| Formula | Space group | Case | Theory | Remark | Result | lab value |
|---|---|---|---|---|---|---|
| Sr₂TiFeO₆ | P4/mmm, no. 123 | - | DFT (PBE) | - | mean density of states in a window of roughly ±0.2 eV centred on EF 0.259 states/eV per atom; spin polarisation near the Fermi level -71.74 %; maximum spin magnetic moment on a single atom 2.399 Bohr magnetons | - |
| MnN (manganese mononitride) | I4̄m2, no. 119 | - | DFT (PBE) | - | net magnetic moment μ 0.00 μB per atom | - |
| RuPtP2F2 | P3m1 | at 1.5 GPa | r2SCAN+rVV10 | - | theoretical bandgap 1.20 eV | - |
| ZrSiS (zirconium silicon sulfide) | P4/nmm, no. 129 | biaxially strained by +1.2% in the (001) plane | DFT (PBEsol) | - | lattice constant a 3.565 Å; unit-cell parameter c 7.944 Å; crystallographic density Dx 4.979 g/cm^3; mean nearest-neighbour (NN) spacing 2.613 Å; d_min(Si–first shell) 2.521 Å; maximum first-shell bond length around silicon 2.804 Å | unstrained ZrSiS (tetragonal layered, P4/nmm): a = 3.544, c = 8.055 Å (powder XRD); unstrained ZrSiS (tetragonal, P4/nmm): density 4.91 g/cm³ (directly measured density) |
| Ba2Cd2BiAsF2 | P4mm | +1% biaxial strain in the (001) plane | DFT (PBE) | - | lattice constant a 4.622 Å; unit-cell parameter c 9.746 Å; crystallographic density Dx 6.552 g/cm^3; mean nearest-neighbour (NN) spacing 2.794 Å; d_min(Bi–first shell) 3.011 Å; maximum first-shell bond length around bismuth 3.011 Å | - |
| PdNi₃Ge₂Si₂ | Pm, no. 6 | biaxially strained by -0.75% in the (010) plane | DFT-LDA | - | mean density of states in a window of roughly ±0.2 eV centred on EF 0.293 states/eV per atom | - |
| ZrO2 | P42/nmc | - | DFT-LDA | doubtful | direction-averaged hole mass mh (harmonic mean) 1.477 m₀ | - |
| SrNi₂As₂ | I4/mmm, no. 139 | - | DFT (PBE) | - | lattice constant a 4.158 Å; unit-cell parameter c 10.65 Å; crystallographic density Dx 6.401 g/cm^3; mean nearest-neighbour (NN) spacing 2.564 Å; d_min(Ni–first shell) 2.380 Å; maximum first-shell bond length around nickel 2.380 Å | a = 4.148, c = 10.231 Å (ThCr2Si2-type collapsed tetragonal, single crystal, 300 K, single-crystal XRD) |